TiAg (space group Pmma) by DFT (r2SCAN) => lattice constant a 4.657 Å, lattice constant b 2.911 Å, lattice constant c 5.059 Å, density 7.543 g/cm³, mean distance to the nearest neighbour 2.865 Å, mean distance from Ag to its 12 nearest neighbours 2.893 Å
YAgSi (space group P6_3/mmc) by DFT (r2SCAN) => lattice constant a 4.353 Å, lattice constant c 7.576 Å, density 6.007 g/cm³, mean distance to the nearest neighbour 2.724 Å, mean distance from Si to its 3 nearest neighbours 2.513 Å
LaAgO3 (space group Ama2) by DFT (r2SCAN) => lattice constant a 5.700 Å, lattice constant b 13.12 Å, lattice constant c 4.004 Å, density 6.537 g/cm³, mean distance to the nearest neighbour 2.079 Å, mean distance from Ag to its 4 nearest neighbours 1.996 Å
WPd2Au (space group R-3m) by DFT (r2SCAN) => lattice constant a 2.807 Å, lattice constant c 27.65 Å, density 15.67 g/cm³, mean distance to the nearest neighbour 2.748 Å, mean distance from Au to its 12 nearest neighbours 2.857 Å
Li3AgH4Se4 (space group P2) by hybrid DFT (HSE06) => lattice constant a 5.973 Å, lattice constant b 5.951 Å, lattice constant c 6.414 Å, density 3.270 g/cm³, mean distance to the nearest neighbour 1.856 Å, β of the conventional cell 92.18 °
LaYAg2 (space group Fm-3m) by DFT (r2SCAN) => lattice constant a 7.452 Å, density 7.119 g/cm³, mean distance to the nearest neighbour 3.227 Å, mean distance from La to its 8 nearest neighbours 3.227 Å
LaAuSbBi (space group Pmm2) by DFT-PBEsol => lattice constant a 4.542 Å, lattice constant b 4.545 Å, lattice constant c 10.11 Å, density 10.61 g/cm³, mean distance to the nearest neighbour 3.059 Å, mean distance from La to its 12 nearest neighbours 3.360 Å
Co2AsTe2, isolated sheet by r2SCAN+D3(BJ) => lattice constant a 3.589 Å, mean distance to the nearest neighbour 2.451 Å, height between the outermost atoms 5.314 Å
L12 TaRh3 (space group Pm-3m) by DFT (r2SCAN) => lattice constant a 3.864 Å, density 14.10 g/cm³, mean distance to the nearest neighbour 2.732 Å, mean distance from Ta to its 12 nearest neighbours 2.732 Å [lab value: a = 3.86 Å]
LuOBr, sheet, two layers, parallel, Br over O by HSE06+D3 => lattice constant a 3.756 Å, mean distance to the nearest neighbour 2.451 Å, height between the outermost atoms 16.56 Å, spacing of the two layers' centres 9.967 Å
VRu2Zn (space group P4/mmm) by DFT (r2SCAN) => lattice constant a 2.992 Å, lattice constant c 5.969 Å, density 9.893 g/cm³, mean distance to the nearest neighbour 2.576 Å, mean distance from V to its 8 nearest neighbours 2.562 Å
MoNi3Cu4 (space group P-4m2) by DFT (r2SCAN) => lattice constant a 3.676 Å, lattice constant c 6.889 Å, density 9.387 g/cm³, mean distance to the nearest neighbour 2.485 Å, mean distance from Cu to its 12 nearest neighbours 2.546 Å